Simulation summary

- Sb2Se3 (space group Pnma, no. 62), -0.75% biaxial strain in the (100) plane: PBE+D3(BJ) lattice constant a 11.76 Å, lattice constant b 3.959 Å, lattice constant c 11.23 Å, density 6.103 g/cm³, mean distance to the nearest neighbour 2.693 Å, shortest distance from Se to its first shell of neighbours 2.646 Å [lab value: Sb2Se3 (Pnma): a = 11.788, b = 3.979, c = 11.635 Å (300 K, powder XRD, on the paper's own axes); unstrained Sb2Se3 (orthorhombic, Pnma): density = 5.81 g/cm³ (298 K)]
- MoReTe4, two-dimensional structure: DFT (PBE) density of states within about 0.2 eV of the Fermi level 0.357 states/eV per atom
- PtNiSi (space group F-43m), at 2.5 GPa: DFT-LDA (remark: without LO-TO splitting) highest zone-center phonon 296 cm-1
- pyrite-type AuSb2: DFT (PBE) volume 26.0 Å³/atom [lab value: volume = 24.60 Å³/atom (diffraction)]
- Fe4CoMn2Ni (space group R3m, no. 160): MACE-MPA-0 (machine-learned potential) lowest optical phonon at the zone centre (negative if imaginary) 120.0 cm⁻¹
- Al2AsBi (space group R3m, no. 160): PBE+D3(BJ) calculated band gap 0.00 eV
- Ti2Nb2VN5 (space group I4mm, no. 107), -2% biaxial strain in the (100) plane: DFT (PBEsol) density of states within about 0.2 eV of the Fermi level 0.506 states/eV per atom, mean in-plane stress, positive in tension -11.14 GPa
- Mn2TiSnO6 (space group R3): DFT (PBE) density 5.400 g/cm³, mean distance to the nearest neighbour 2.011 Å, lattice constant a 5.310 Å, lattice constant c 14.07 Å, mean distance from the Ti site to its 6 nearest neighbours 2.013 Å
- MoSSe (space group P-3m1), +4.5% uniaxial strain along [0001]: GW (G₀W₀@LDA) (remark: doubtful) calculated band gap 1.41 eV [lab value: MoSSe (P3m1): band gap = 1.96 eV (film, 1 layer, 13 K, scanning tunnelling spectroscopy)]
- V3Co (space group Pm-3n, no. 223): DFT (PBE) (remark: doubtful) density of states within about 0.2 eV of the Fermi level 0.765 states/eV per atom
- InAu3O2 (space group R-3m): SevenNet-0 (machine-learned potential) (remark: doubtful: it relaxed to a cell whose proportions differ from the given one's by over 8%; without LO-TO splitting) highest zone-center phonon 477 cm-1
- YScInN3 (space group Imm2, no. 44): SevenNet-0 (machine-learned potential) volume 13.2 Å³/atom